LuTaSe₄ [P2/c, no. 13], uniaxial [010] strain of -1%; HSE06 (remark: without LO-TO splitting); top zone-centre optical mode: 273 1/cm
Ti₂RhPtPb₂ [P6̄m2, no. 187], lattice fixed to that of Ti₂RhPtAl₂; PBEsol (remark: without LO-TO splitting); top zone-centre optical mode: 322 1/cm
CaTiN₂ [P4/nmm, no. 129], lattice fixed to that of CaHfN₂; PBEsol (remark: without LO-TO splitting); top zone-centre optical mode: 717 1/cm
InGa6P7 [R3m], +2% biaxial strain in the (0001) plane, other dimensions held; r2SCAN (remark: without LO-TO splitting); top zone-centre optical mode: 380 1/cm
In4NP2Bi [Pmm2]; PET-OMAD-S (machine-learned potential) (remark: without LO-TO splitting); top zone-centre optical mode: 394 1/cm
Li₄SrAs₂ [R3̄m, no. 166]; PET-OMat-S (machine-learned potential) (remark: without LO-TO splitting); top zone-centre optical mode: 415 1/cm
SrLaAg₂Ga₂ [P3̄m1, no. 164], uniaxial [112̄0] strain of -1.2%; PET-OMAD-S (machine-learned potential) (remark: doubtful: it relaxed to a cell whose proportions differ from the given one's by over 8%; without LO-TO splitting); top zone-centre optical mode: 166 1/cm
Sn₉C [R3m, no. 160]; SevenNet-l3i5 (machine-learned potential) (remark: without LO-TO splitting); top zone-centre optical mode: 485 1/cm
SeO₃ [P2₁/c, no. 14]; rVV10 (remark: without LO-TO splitting); top zone-centre optical mode: 966 1/cm
Ba₂RuRhPb₂ [P4̄m2, no. 115]; PET-MAD-S 1.6 (machine-learned potential) (remark: without LO-TO splitting); top zone-centre optical mode: 150 1/cm
Mg₂Ge₃ [Pnnm, no. 58]; PET-OMat-S (machine-learned potential) (remark: without LO-TO splitting); top zone-centre optical mode: 255 1/cm
BeSe [P42/mnm], -1% uniaxial strain along [001]; PBEsol (remark: without LO-TO splitting); top zone-centre optical mode: 575 1/cm [observed: BeSe (F-43m): highest zone-centre phonon = 501 cm⁻¹ (film, Raman scattering)]
Sc₂HfIr₂ [P3̄m1, no. 164], uniaxial [112̄0] strain of +1.5%; PBEsol (remark: without LO-TO splitting); top zone-centre optical mode: 257 1/cm
ZrTiPd [P4/nmm, no. 129], ε_biax = -0.8% in the (001) plane; EAM (force field) (remark: doubtful: it relaxed to a cell whose proportions differ from the given one's by over 8%; without LO-TO splitting); top zone-centre optical mode: 236 1/cm
Ca₂CdZn₂Te₅ [I4̄m2, no. 119]; HSEsol (remark: without LO-TO splitting); top zone-centre optical mode: 249 1/cm
IrNiSi4 [P4/mmm]; r2SCAN (remark: without LO-TO splitting); top zone-centre optical mode: 430 1/cm
RbClF [I4/mmm, no. 139]; SevenNet-0 (machine-learned potential) (remark: without LO-TO splitting); top zone-centre optical mode: 369 1/cm
La4S2TeSeH4 [C2/m], +0.8% biaxial strain in the (001) plane; r2SCAN (remark: without LO-TO splitting); top zone-centre optical mode: 1060 1/cm
GaAl2N2P [Cm], +2.4% biaxial strain in the (100) plane; r2SCAN (remark: without LO-TO splitting); top zone-centre optical mode: 670 1/cm
Te [P3₁21, no. 152], uniaxial [0001] strain of +0.5%; PBEsol (remark: doubtful: it relaxed to a cell whose proportions differ from the given one's by over 8%; without LO-TO splitting); top zone-centre optical mode: 125 1/cm [observed: unstrained Te (P3221): highest zone-centre phonon = 141 cm⁻¹ (Raman at room temperature)]
Ca₂AgZn₃ [R3̄m, no. 166]; MACE-MPA-0 (machine-learned potential) (remark: without LO-TO splitting); top zone-centre optical mode: 158 1/cm
BaLaN [P4/nmm, no. 129]; r2SCAN (remark: doubtful: differences from other cells or methods may come from unequal k-meshes, smearings or other settings; without LO-TO splitting); top zone-centre optical mode: 369 1/cm
RhPt₂Zn [P4/mmm, no. 123]; PET-MAD-S 1.6 (machine-learned potential) (remark: without LO-TO splitting); top zone-centre optical mode: 217 1/cm
TiPdZn2 [Pmmn]; MACE-MPA-0 (machine-learned potential) (remark: without LO-TO splitting); top zone-centre optical mode: 239 1/cm